Na2H(OH) (P21/m) was studied in the Bethe-Salpeter equation (on r2SCAN's bands), where its BSE-calculated electron–hole binding energy of the lowest-lying spin-singlet exciton equals 1.193 eV, its energy separation from S_1 to the first bright excitonic state equals 0.000 meV, its total oscillator strength of the first bright excitonic transition equals 5.81 per nm³, its lowest bright exciton oscillator strength for optimally polarised light equals 17.4 per nm³ and its singlet–triplet exchange splitting of the lowest exciton equals 504.1 meV.

As4 O6 (No. 217) was studied in r2SCAN+rVV10, where its enthalpy of formation equals -1.2 eV per atom. Experiment gives As2O3 (phase not stated) a formation enthalpy of -157 kcal/mol (298 K).

VSbO4 (Cc) was studied in r2SCAN, where its high-frequency relative permittivity equals 6.63, its lowest optic-mode frequency ω_opt,min equals 76 cm-1, its maximum phonon frequency ω_max at Γ (with NAC) equals 937 cm-1, its maximum principal-axis Born charge Z* for V equals 6.93 e and its greatest of the three principal refractive indices equals 2.81.

Within r2SCAN, S1 Ta1 (No. 194) is found to have a theoretical energy band gap of 0.0 eV.

Within PET-OMat, anharmonic (SCPH), on a structure that the potential relaxed and DFT didn't, As2 Cs2 Pt1 (No. 63) (temperature: 600) is found to have a lowest static phonon frequency in the supercell at 600 K (SCPH, machine-learned potential) of 8 cm-1, a lowest cell-doubling ω_static (SCPH, 600 K, MLIP) of 13 cm-1, a static frequency of the lowest Γ-point optical phonon at 600 K from SCPH with a machine-learned potential of 16 cm-1, a lattice anharmonicity σ for thermal plus zero-point displacements at 600 K by SCPH with a machine-learning force field of 0.46, a mean atomic volume at 600 K by SCPH with a machine-learned force field (MLFF) of 38.42 Å3/atom and a vibrational free energy at 600 K from SCPH with a machine-learned potential of -282.3 meV/atom.

Within r2SCAN, Al1 Nb6 Te1 (No. 210) is found to have a magnetic moment per atom of 0.0 μB per atom.

Within r2SCAN, LaSBr (P21/c) is found to have a volume of 30 Å3/atom.

Within r2SCAN+rVV10, Al1 La3 O1 (No. 221) is found to have a magnetic moment per atom of 0.0 μB per atom.

Cu2GaTe2I (I-4m2) was studied in HSE06, where its theoretical min. direct gap equals 1.11 eV.

Within r2SCAN, eta-Ta₂N₃ is found to have an enthalpy of formation of -1.2 eV per atom.

Within r2SCAN, In2 Li1 Ni1 (No. 225) is found to have a width of the photon-energy interval showing hyperbolic behaviour of 0.00 eV, a CIELAB chroma of 10, a CIE L* of 83, an a* (+ red, − green) of -8, a b* of 6 and a minimum principal-axis plasma energy ħω_p,min of 6.77 eV.

Within r2SCAN, B19 MoRh (No. 51) is found to have a magnetic moment per atom of 0.0 μB per atom.

Nb2 Te1 (No. 129) was studied in r2SCAN (remark: the magnetic order is undecided), where its magnetic moment per atom equals 0.0 μB per atom.

Within G0W0@r2SCAN (with r2SCAN's spin-orbit coupling added), F1 I1 Sn1 (No. 40) is found to have a theoretical E_g^dir (G0W0+SOC) of 3.65 eV and a theoretical G0W0+SOC direct–fundamental gap difference of 0.10 eV.

Within r2SCAN, B6 Ho2 Ni3 (No. 65) (remark: 4f moments left out; the magnetic order is undecided) is found to have a magnetic moment per atom of 0.0 μB per atom.

Ir1 La3 Pt2 Sn3 (No. 189) was studied in linear response in PBEsol, where its total EPC strength equals 0.22.

Within PBEsol, La2 Sb1 Te1 (No. 166) is found to have a calculated density of 6.60 g/cm³ and a density of states at the Fermi level of 0.46 per eV per atom.

brannerite-type ZnV₂O₆ (No. 12) was studied in r2SCAN, where its theoretical energy band gap equals 2.6 eV. In experiments on it, the band gap is 2.09 eV (powder, diffuse reflectance).

K3CuAg2As2 (C2/m) was studied in r2SCAN, where its enthalpy of formation equals -0.4 eV per atom.

Be3 Cu2 Os1 (No. 123) was studied in r2SCAN, where its magnetic moment per atom equals 0.0 μB per atom.

Within r2SCAN, LiNbO3-type ZnGeO3 (R3c) is found to have a m*_DOS,e of 0.26 m₀, an electron effective mass in the lightest direction of 0.26 m₀, an effective electron mass m_n* in the direction of largest mass of 0.27 m₀, an energy separation to the next conduction band at the CBM of 3.79 eV, a valence-band DOS effective mass of 6.18 m₀ and a hole effective mass in the lightest direction of 2.54 m₀.

Within r2SCAN, of the electrons alone, at long wavelengths, PbICl (P-62m) is found to have a birefringence magnitude of 0.082 and a RI of 2.642.

Within PBEsol, fully quasi-harmonic, B1 N1 Zr2 (No. 63) is found to have an average linear CTE at 300 K from full quasi-harmonic PBEsol calculations of 5.6 10⁻⁶/K.

LiNbWO6 (R3) was studied in HSE06, where its static dielectric constant ε_0 equals 34.